DFT results

1. ordered Fe3Al0.5Ga0.5 [#47], 3 + 3 superlattice: HSE06 hybrid DFT (remark: doubtful: the cells may be in different spin or electronic states, so their differences needn't come from the stated change) net spin moment 2.05 μB per atom
2. D03 Fe3Ge: r2SCAN meta-GGA net spin moment 1.69 μB per atom [measured: saturation moment per atom 1.323 μB (saturation magnetisation)]
3. germanium phosphide, two-dimensional structure, two layers, turned 180°, P over Ge: HLE17 E_vac − E_VBM 6.61 eV
4. LaRuGe [P4/nmm]: HSE06 hybrid DFT E_f -0.83 eV atom⁻¹
5. Au2Ti [#139]: DFT (PBEsol) lattice constant a 3.422 angstrom, lattice parameter c 8.500 angstrom, ρ 14.74 g/cm³, mean NN distance 2.796 angstrom, mean Au–neighbor distance (10 nearest neighbors) 2.812 angstrom [measured: a = 3.419 Å]
6. Sc2LiNaS4 [#156], 1 + 1 superlattice: vdW-DF2 electron effective mass m* 0.95 m_0
7. ordered Ta0.5Nb0.5Mo4 [#85], 2 + 2 superlattice: SevenNet-0 (machine-learned potential) E_f -0.13 eV atom⁻¹
8. ZnRu4V2Si [#123], 1 + 1 superlattice: r2SCAN meta-GGA (remark: doubtful: two programs disagree under PBEsol) refractive index at a wavelength of 589 nm 6.381, Im(ñ) at 589 nm 4.085
9. V4TaZr [#216], 1 + 1 superlattice: vdW-DF2 speed of sound (shear waves, polycrystal) 1.454 km/s, Debye temperature from elastic constants 193.1 K
10. RbKBr2F2 [#67], 2 + 2 superlattice: TM computed VBM–CBM gap 2.38 eV
11. ordered Ta0.5Nb0.5B2 [#191], 1 + 1 superlattice: DFT (PBEsol) C44 232.9 GPa, Voigt-Reuss-Hill Poisson ratio ν_VRH 0.217, longitudinal wave velocity of the polycrystalline aggregate 7.865 km/s, speed of sound (shear waves, polycrystal) 4.728 km/s, Debye temperature from elastic constants 746.7 K
12. Ga2CoMgSr [#123]: r2SCAN meta-GGA (remark: doubtful) bulk elastic modulus 63 GPa
13. Cd2Au2ScY [#99], 2 + 2 superlattice: r2SCAN meta-GGA E_f -0.57 eV atom⁻¹
14. Ni4Cr [#87]: r2SCAN meta-GGA lattice constant a 5.521 angstrom, lattice parameter c 3.440 angstrom, ρ 9.085 g/cm³, mean NN distance 2.438 angstrom, mean Cr–neighbor distance (12 nearest neighbors) 2.451 angstrom
15. AgPdBaSb2 [#129]: TPSS (remark: doubtful: it includes the strain energy of another functional's geometry) E_f -0.69 eV atom⁻¹
16. PtCo3 [#59]: DFT (PBEsol) density of states within about 0.4 eV of the Fermi energy 0.892 states/eV per atom, spin polarization near the Fermi level -51.94 %, maximum local spin moment 1.723 μ_B